First-principles data

HSE06 gives 3R-AgAlO₂ a calculated band gap of 2.77 eV. In experiments on it, the band gap is 3.2 eV (3-layer polytype, powder, diffuse reflectance). MACE-MPA-0 (machine-learned potential) gives Be₂GeP₃SbSi (space group P1) a heat of formation of -0.19 eV per atom. LDA gives Ti₃VAl₂N₂ (titanium vanadium aluminum nitride) (space group P3m1) a mean density of states in a window of roughly ±0.2 eV centred on E_F of 0.546 states/eV per atom. PET-OMat-S (machine-learned potential) predicts that TaPt (space group P4/nmm) (+3% biaxial strain in the (100) plane, other dimensions held) has an E(ε) − E(0) of 40.92 meV per atom and a mean in-plane normal stress in the tension-positive convention of 12.03 GPa. PBEsol gives Bi₂In₄PSb (space group I-4) (+3% biaxial (001) strain at constant perpendicular cell length) (remark: without LO-TO splitting) a maximum zone-center phonon frequency (no LO-TO splitting) of 262 1/cm. MACE-MPA-0 (machine-learned potential) predicts that As₂BiLa₃ (space group P-3m1) (in the Y₃As₂Bi lattice) (remark: without LO-TO splitting) has a maximum zone-center phonon frequency (no LO-TO splitting) of 202 1/cm. r2SCAN+rVV10 gives 3R graphite (C) (P = 1.5 GPa) (remark: doubtful: the k-mesh, or the interpolation on it, may be too coarse; without LO-TO splitting) a maximum zone-center phonon frequency (no LO-TO splitting) of 1599 1/cm. Measurements on C (diamond, Fd-3m) at ambient pressure find a highest zone-centre phonon of 1332 cm⁻¹ (single crystal, T2g, Raman). SevenNet-0 (machine-learned potential) predicts that FeNi2Te3 (space group R-3c) has a cell volume per atom of 18.3 Å³/atom. PBEsol gives C₂SiZr (space group Pmn2₁) a cell volume per atom of 11.5 Å³/atom. PET-OMAD-S+D3(BJ) (machine-learned potential) gives BaBi₂O₄ (barium bismuth oxide) (space group C2/m) (remark: without LO-TO splitting) a maximum zone-center phonon frequency (no LO-TO splitting) of 632 1/cm. PBEsol predicts that MgZr₂Rh₃ intermetallic (space group P4/mmm) has an intrinsic resistivity at 300 K of 29.2 μΩ·cm. PBEsol predicts that Ta4Zr3TiSi4 (space group C2/m) has a bulk elastic modulus of 169 GPa.